- V3MnGa2C2 in P-3m1, P-3m1 order with 17% unlike pairs: PET-OMat-S (machine-learned potential) mean atomic volume 11.8 Å3/atom
- Hf3VFe4 in P4/mmm: r2SCAN (remark: doubtful) mean atomic volume 15.0 Å3/atom
- cubic Sc4Bi3Se in Pm-3m, Immm-ordered, unlike-pair fraction 50%: PBEsol mean atomic volume 24.8 Å3/atom
- orthorhombic Ag9Li in Pmmm: PBEsol mean atomic volume 16.5 Å3/atom
- rhombohedral KSmSe2 in R-3m, uniaxial [11-20] strain of +2%: PBEsol mean atomic volume 29.8 Å3/atom
- monoclinic ordered Ge2.5Si1.5C3 in Cm, -1% isotropic strain within the (001) plane: r2SCAN mean atomic volume 12.7 Å3/atom
- MgLa3N in Pmmm: SevenNet-0 (machine-learned potential) mean atomic volume 28.1 Å3/atom
- zinc-blende indium(III) nitride, external pressure of 5 GPa: B3LYP mean atomic volume 15.5 Å3/atom [lab value: InN (P63mc) at ambient pressure: volume = 15.39 Å³/atom (diffraction)]
- monoclinic Y5Rh2O12 in C2/m, external pressure of 16 GPa: MACE-MPA-0 (machine-learned potential) mean atomic volume 12.3 Å3/atom
- cubic ZrRuFeGe in F-43m: SevenNet-0 (machine-learned potential) mean atomic volume 14.8 Å3/atom
- monoclinic Ni2AgS4 in P2/m, external pressure of 6 GPa: r2SCAN mean atomic volume 16.0 Å3/atom
- trigonal CaBePH in P3m1: HSEsol mean atomic volume 13.2 Å3/atom
- Ge3Sn2SeTe4 in Imm2, +3% biaxial strain in the (001) plane: SOGGA mean atomic volume 27.8 Å3/atom
- monoclinic In2Ga2SSe3 in Pm: rev-vdW-DF2 mean atomic volume 26.5 Å3/atom
- B2 VRu, external pressure of 16 GPa: PBEsol mean atomic volume 12.4 Å3/atom [lab value: VRu (Pm-3m) at ambient pressure: volume = 13.37 Å³/atom (diffraction)]
- TiWNiAl5 in P2, -1.5% uniaxial strain along [010]: PBEsol mean atomic volume 14.3 Å3/atom
- ε-titanium(II) oxide, +1.5% isotropic strain within the (0001) plane: PET-OMat-S (machine-learned potential) mean atomic volume 10.7 Å3/atom [lab value: unstrained TiO (Fm-3m): volume = 9.11 Å³/atom (diffraction)]
- monoclinic SnSbSe2 in P21/m, -1% isotropic strain within the (001) plane: PBEsol mean atomic volume 26.1 Å3/atom
- paraelectric LN: SevenNet-l3i5 (machine-learned potential) mean atomic volume 11.1 Å3/atom [lab value: volume = 10.29 Å³/atom (diffraction)]
- tetragonal In2Al4P3Sb3 in P-4m2: r2SCAN mean atomic volume 26.4 Å3/atom
- tetragonal Cu6Fe2ZrS8 in P-4m2: MACE-MPA-0 (machine-learned potential) (remark: not the ground state) mean atomic volume 18.2 Å3/atom
- MnFe2MgN in P4/mmm, -1% biaxial strain in the (001) plane: r2SCAN (remark: doubtful: it relaxed to a cell whose proportions differ from the given one's by over 8%) mean atomic volume 11.9 Å3/atom
- tetragonal Al2SbBi in P-4m2: r2SCAN mean atomic volume 30.8 Å3/atom
- cubic silver tetracyanoborate in P-43m, uniaxial [001] strain of -0.8%: HSE06 mean atomic volume 19.3 Å3/atom
- monoclinic Ag2Co8Ni in C2/m: PBEsol mean atomic volume 11.6 Å3/atom
- tetragonal Ca2HfTiO6 in I4/m, external pressure of 1.5 GPa: PBEsol mean atomic volume 11.8 Å3/atom
- Rh3Ni3Ru2Al8 in P4/mmm: PBEsol mean atomic volume 12.7 Å3/atom
- orthorhombic Cu2CdSnO4 in Imm2: r2SCAN (remark: not the ground state) mean atomic volume 15.8 Å3/atom
- tetragonal CoRh6Au in P4/mmm: PBEsol (remark: not the ground state) mean atomic volume 13.6 Å3/atom
- orthorhombic Sr2ZnSb2 in Cmc21: vdW-DF-cx mean atomic volume 31.5 Å3/atom
- tetragonal Ba4Cu8SnBiAs6 in I-42m: r2SCAN mean atomic volume 21.0 Å3/atom
- HfCoPdIn in F-43m: MACE-MPA-0 (machine-learned potential) mean atomic volume 16.5 Å3/atom